DFT results

rock-salt LiH; PBEsol; bulk modulus B_0 38 GPa; vs expt.: bulk modulus 32.35 GPa (from measured elastic constants)
hexagonal Au2InSb (space group P-6m2); PET-MAD-S 1.6 (machine-learned potential); bulk modulus B_0 84 GPa
B2AlAs3 (space group I-4m2); PBEsol; bulk modulus B_0 109 GPa
2H-ZnS, pressure: 10 GPa; PET-OMAD-S (machine-learned potential); bulk modulus B_0 121 GPa; vs expt.: ZnS (P63mc) at ambient pressure: bulk modulus 76 GPa (single crystal)
trigonal Sn3CuAg (space group P3m1); SevenNet-l3i5 (machine-learned potential); bulk modulus B_0 56 GPa
rhombohedral Ba2AsCl (space group R-3m); PET-OMAD-S (machine-learned potential); bulk modulus B_0 27 GPa
RuRhNiAl3 (space group P4mm); PET-OMAD-S (machine-learned potential); bulk modulus B_0 182 GPa
RuCuTi2 (space group P4/mmm); PET-OMAD-S (machine-learned potential); bulk modulus B_0 160 GPa
tetragonal Al2GaN3 (space group I-4m2); PBEsol; bulk modulus B_0 198 GPa
tetragonal AlMo2Ti (space group P4/mmm); r2SCAN; bulk modulus B_0 167 GPa
trigonal NbHf2CN2 (space group P-3m1); PBEsol; bulk modulus B_0 287 GPa
Au (space group Fm-3m); LDA; bulk modulus B_0 198 GPa; vs expt.: bulk modulus 173.2 GPa (300 K)
HgZnS2 (space group R3m); PBEsol; bulk modulus B_0 67 GPa
rhombohedral CrTiC2 (space group R-3m); PET-OMat-S (machine-learned potential); bulk modulus B_0 232 GPa
orthorhombic In (space group Cmce); PET-OMAD-S (machine-learned potential); bulk modulus B_0 39 GPa; vs expt.: In (tetragonal, I4/mmm): bulk modulus 41.1 GPa (298 K)
Cu2InGaTe4 (space group I-4); PET-OMAD-S (machine-learned potential); bulk modulus B_0 50 GPa
Na2O (space group Fm-3m), at 7.5 GPa; PBE; bulk modulus B_0 76 GPa; vs expt.: Na2O (Fm-3m) at ambient pressure: bulk modulus 55.6 GPa (synchrotron powder X-ray diffraction in a diamond anvil cell)
rhombohedral ordered Ga0.5Al0.5N (space group R-3m); LDA; bulk modulus B_0 263 GPa
B20 ReSi; PBEsol; bulk modulus B_0 274 GPa
cubic NbO (space group Pm-3m), pressure: 3 GPa; PET-OMAD-S (machine-learned potential); bulk modulus B_0 251 GPa
trigonal WTa2CN2 (space group P3m1); PET-MAD-S 1.6 (machine-learned potential); bulk modulus B_0 281 GPa
ZrNbMoC2 (space group R3m); PBEsol; bulk modulus B_0 233 GPa
tetragonal ZnCaSbF (space group P4/nmm); PET-OMAD-S (machine-learned potential); bulk modulus B_0 51 GPa
hexagonal VTa2N3 (space group P-6m2); PBEsol; bulk modulus B_0 353 GPa